1. Zn₂Si₂AsP₃ (space group C2): r2SCANh formation energy -0.39 eV/atom
2. Sr4MnO5 (space group R-3m): r2SCAN+U formation energy -2.75 eV/atom
3. titanium(IV) oxide (TiO₂) (space group Pnma): r2SCANh formation energy -3.30 eV/atom; vs measured: TiO2 (phase not stated): formation enthalpy = -944.7 kJ/mol (298 K)
4. RbNaAl₂H₄ (space group P2₁/m): DFT (r2SCAN) formation energy -0.18 eV/atom
5. Be₂Ge (space group Fm-3m): DFT (PBE) formation energy 0.25 eV/atom
6. chalcopyrite CaGeN₂: r2SCANh formation energy -0.80 eV/atom
7. potassium dicyanamide (KC₂N₃) (space group Imm2): DFT (r2SCAN) formation energy -0.09 eV/atom
8. RbTlTa₂O₆ (space group Fm-3m): HSEsol formation energy -2.50 eV/atom
9. MnFeP₂ (space group P2₁/m): DFT (r2SCAN) formation energy -0.49 eV/atom
10. U₄ON₃ (space group R-3m): DFT (r2SCAN) formation energy -1.78 eV/atom
11. Y₃Ni₃AsP₂ (space group P-62m): DFT (PBE) formation energy -1.03 eV/atom
12. Fe2VAl (space group Fm-3m): DFT (LDA) formation energy -0.46 eV/atom
13. MgPoF₆ (space group R-3): DFT (r2SCAN) formation energy -2.88 eV/atom
14. Ir₂PdB₃ (space group P6₃/mmc): DFT (r2SCAN) formation energy -0.10 eV/atom
15. K2TlCl3 (space group Immm): r2SCAN+rVV10 formation energy -1.92 eV/atom
16. KNi₂F₆ (space group Fm-3m): PBE+U formation energy -2.28 eV/atom
17. manganese(II) hexacyanoosmate(II) (Mn₂Os(CN)₆) (space group P-31m): DFT (r2SCAN) formation energy -0.04 eV/atom
18. Tl₂Lu₂SnS₅ (space group R3m): r2SCAN+rVV10 formation energy -1.43 eV/atom
19. YNiIn (space group P-62m): DFT (r2SCAN) formation energy -0.55 eV/atom
20. SnSb₂Te₄ (space group R-3m): DFT (PBE) formation energy -0.17 eV/atom; vs measured: formation enthalpy = -143.6 kJ/mol, or -0.2126 eV/atom (powder, 298 K, EMF of concentration cells)
21. FeRhIr (space group I4mm): DFT (r2SCAN) formation energy -0.08 eV/atom
22. CuBS₂ (space group Pna2₁): r2SCANh formation energy -0.48 eV/atom
23. CmPtAl (space group Pnma): DFT (PBE) formation energy -1.02 eV/atom
24. Ti₅Se₄S₂Cl₈ (space group P-1): r2SCAN+rVV10 formation energy -1.62 eV/atom